Formula, Space group, System, observed, Functional, Result
RbAuSe, Cmcm, -, volume 31.76 Å³/atom (diffraction), DFT (PBEsol), volume 31.8 Å³ per atom
HfMoSn2S8, C2/m, at 0.5 GPa, -, HSE06 hybrid DFT, density of states within about 0.4 eV of the Fermi level 0.219 states/eV per atom